Compound	Space group	Method	E_form [eV atom⁻¹]	lab value
chalcopyrite GeP2Zn	-	r2SCAN+rVV10	-0.28	formation enthalpy -96.7 kJ/mol, or -0.251 eV/atom
tetragonal Hf2N	P4_2/mnm, No. 136	r²SCAN	-1.37	-
chalcopyrite CuAlS2	I-42d	HSE06+D3	-0.97	-
rhombohedral O8Sr3Ta2	R-3m, No. 166	r²SCAN	-3.21	-
chalcopyrite As2SiZn	I-42d, No. 122	r2SCAN+rVV10	-0.27	formation enthalpy -92.9 kJ/mol
MgCdTeS	P3m1	r2SCAN+rVV10	-0.96	-
BaCaF4	Cmc21	r2SCAN+rVV10	-4.19	-
YGe2	Cmcm	r²SCAN	-0.66	-
trigonal As7Ba2Pd12	P-3, No. 147	r²SCAN	-0.60	-
orthorhombic O14Sb5Y	Pnma, No. 62	r²SCAN	-1.54	-
orthorhombic Na2Pt4Sb3	Cmce, No. 64	r²SCAN	-0.47	-
monoclinic S3Ti	P2_1/m, No. 11	r2SCAN+D4	-1.16	-
orthorhombic CoFeP	Pnma, No. 62	r²SCAN	-0.43	-
CuBSeS	Cc	r2SCANh	-0.35	-
cubic In2La6O	Fm-3m, No. 225	GGA-PBEsol	-0.87	-
rutile O2Sn	P4_2/mnm, No. 136	r2SCANh	-1.86	formation enthalpy -138.8 kcal/mol (rutile)
HfCoAl2	Cmcm	r²SCAN	-0.52	-
monoclinic BiSb4Sc5	C2/m, No. 12	r²SCAN	-1.06	-
cubic Hg12Na	Im-3, No. 204	r²SCAN	-0.08	-
triclinic Ce7La4O20	P-1, No. 2	r²SCAN	-3.71	-
monoclinic HgMg2Te3	Cc, No. 9	r²SCAN	-0.76	-
hexagonal CdHIS	P6_3mc, No. 186	r2SCAN+rVV10	-0.51	-
monoclinic HgK3O	P2_1/m, No. 11	r²SCAN	-0.77	-
hexagonal La2O2S	-	r2SCAN+rVV10	-3.50	formation enthalpy -1724 kJ/mol, or -3.573 eV/atom (powder, average of compiled experimental values)
cubic Ga3RuY	Pm-3m, No. 221	r²SCAN	-0.63	-
rhombohedral CTh5	R-3m, No. 166	r²SCAN	-0.13	-
trigonal Ba6Mo3O14	P3, No. 143	r2SCANh	-2.68	-
tetragonal BeCu2GeS4	I-4, No. 82	r2SCANh	-0.66	-
rhombohedral AlB2BiO6	R-3, No. 148	r²SCAN	-2.48	-
CuZn2InSe4	I-42m	HSE06+D3	-0.68	-
monoclinic Al8Fe3	C2/c, No. 15	r2SCAN+rVV10	-0.22	-
rhombohedral B4Cr3LaO12	R32, No. 155	r2SCAN+U	-2.76	-